Compound & Symmetry & Case & Functional & Result & experimental value \\
\hline
PdSnSe4 & No. 12 & freestanding sheet, 1 layer & HISS & calculated Eg^dir 1.484 eV & - \\
(101)-oriented α-cristobalite SiO2 surface & No. 92 & 8.2 Å film & hybrid DFT (HSE06) & calculated Eg^dir 7.120 eV & bulk SiO2 (P42/mnm): optical gap 8.75 eV (single crystal, 290 K, optical absorption threshold) \\
(101)-oriented Zn2GeTe4 surface & No. 121 & 5.3 Å film & DFT (PBEsol) & calculated Eg^dir 1.417 eV & - \\
FrTlCl3 & No. 225 & - & hybrid DFT (HSE06) & calculated Eg^dir 2.680 eV; directional harmonic mean hole mass ⟨1/mh*⟩⁻¹ 0.578 mₑ & - \\